Computed values

When neutral gallium on the yttrium site in GaY₃O (space group Pm-3m, #221) (40-atom supercell) is calculated with optB88-vdW, the D(E) averaged from about 0.4 eV below to about 0.4 eV above EF is 0.586 states/eV per atom.
We ran HISS on a (001)-oriented surface of Co₂Fe (space group C2/m, #12) (slab thickness = 15.8 Å) and found that its net spin moment is 2.28 μB per atom.
When Zn₆S₅Se (space group C222, #21) is calculated with HSE06, the calculated largest gap near EF is 3.070 eV and the calculated E_gap (HOMO-LUMO) is 3.070 eV.
We ran WC on GaNb₃C (space group Cmcm, #63) and found that its calculated bandgap is 0.00 eV.
We ran HSE06 on S substituting for Br (site 2 of 2) in Cs4HClBr2 (space group P2/m) (1 in 8) (remark: doubtful) and found that its largest on-site spin moment is 0.899 Bohr magnetons.
When the (010) surface of Sr2UCu2S5 (space group C2/m) (3.9 Å film) is calculated with PBEsol, the EA is 3.25 eV.
We ran HSE06 on a (11-20)-oriented surface of rhombohedral CeBaO₃ (space group R-3c, #167) (slab thickness = 6.2 Å) and found that its calculated smallest valence-to-conduction band gap at the same k-point is 4.169 eV. Experimentally, bulk CeBaO3 (Pnma) has a band gap of 4.1 eV (optical absorption).
We ran PET-OMat-S (machine-learned potential) on Co₄Rh₃Ru₅Mo₄ (space group Fmm2, #42) and found that its shear modulus (VRH average) is 136.8 GPa, its Hill-averaged Young's modulus is 346.8 GPa, its highest zone-center phonon frequency of the computed cell is 248.8 cm-1, its energy of mixing ΔE_mix (reference states: MoRu₂Co and MoRh₂Co, both in space group Pmm2) is -9.257 meV/atom, its Poisson's ratio (Voigt–Reuss–Hill average) is 0.268 and its polycrystalline longitudinal elastic wave velocity vl is 6.236 km/s.
When a (110)-oriented surface of PtIrSi (space group F-43m, #216) (slab thickness = 9.9 Å) is calculated with r2SCAN, the surface energy γ is 2.19 J m⁻².
We ran r2SCAN on tin replacing germanium in Pd₄LaCaGe₂ (space group P-6m2, #187) (substitution level 1/8) and found that its substitution energy E_sub is -0.04 eV.
We ran HSE06 on a (100)-oriented surface of RhIrLaSb₂ (space group P4/nmm, #129) (slab thickness = 4.6 Å) and found that its calculated bandgap is 0.00 eV.
We ran sX-LDA on the (010) surface of KSnH (space group P21/m) (13.7 Å film) and found that its calculated smallest valence-to-conduction band gap at the same k-point is 0.527 eV.
When VBa₂SeS₃ (space group P2₁, #4) is calculated with PBEsol, the net spin moment is 0.14 μB per atom.
When a (101)-oriented surface of In₂Ir (space group I4/mcm, #140) (slab thickness = 8.5 Å) is calculated with PBEsol, the workfunction is 4.50 eV.
When Ni₅Rh₂Cr (space group Pbam, #55) is calculated with r²SCAN+rVV10, the D(E) averaged from about 0.4 eV below to about 0.4 eV above EF is 1.391 states/eV per atom.
We ran PBEsol on nitrogen replacing sulfur (next to 2 Mn and 1 Ni) in NiMnS₄ (space group Imma, #74) (12.5% N doping) (remark: not the ground state) and found that its D(E) averaged from about 0.4 eV below to about 0.4 eV above EF is 0.447 states/eV per atom, its spin polarisation in the vicinity of the Fermi level is -8.12 % and its total magnetization of the cell is 3.83 Bohr magnetons.
We ran SOGGA on RuO2 (space group P42/mnm) and found that its D(E) averaged from about 0.4 eV below to about 0.4 eV above EF is 0.677 states/eV per atom.
We ran r2SCAN on AlZn₂CaSi (space group I-4m2, #119) and found that its a-axis lattice constant is 4.019 Å, its lattice parameter c is 11.22 Å, its mass density is 4.140 g/cm3, its mean distance to the closest neighbouring atom is 2.620 Å and its closest atom–atom distance is 2.444 Å.
When a (111)-oriented surface of CrV (space group Fd-3m, #227) (slab thickness = 16.6 Å) is calculated with LDA (remark: doubtful: it includes the strain energy of another functional's geometry), the surface energy γ is 3.59 J m⁻².
When C substituting for O in corundum-type Ti2O3 (space group R-3c) (1 in 24) is calculated with HISS (remark: doubtful: the cell isn't fully relaxed), the D(E) averaged from about 0.4 eV below to about 0.4 eV above EF is 0.005 states/eV per atom.
We ran r2SCAN on a (110)-oriented surface of CsIO₃ (space group Pmn2₁, #31) (slab thickness = 15.0 Å) and found that its EA is 2.35 eV.
We ran HSE06+SOC on aluminum replacing tin in SnLiBr₃ (space group R3c, #161) (substitution level 1/8) and found that its calculated largest gap near EF is 2.056 eV, its calculated E_gap (HOMO-LUMO) is 2.056 eV, its total magnetization of the cell is 0.998 Bohr magnetons, its largest on-site spin moment is 0.267 Bohr magnetons and its maximum on-site orbital magnetic moment (absolute value) is 0.002 Bohr magnetons.
When Cd₂Pd₂Sr₂Ba (space group C2/c, #15) is calculated with r2SCAN, the D(E) averaged from about 0.4 eV below to about 0.4 eV above EF is 0.487 states/eV per atom and the energy of mixing ΔE_mix (reference states: Ba₃Pd₂Cd₂ and Sr₃Pd₂Cd₂, both in space group Immm) is 4.385 meV/atom.
We ran PBEsol on Co₄FeMn₃ (space group Pmm2, #25) and found that its volume is 10.0 Å³ per atom.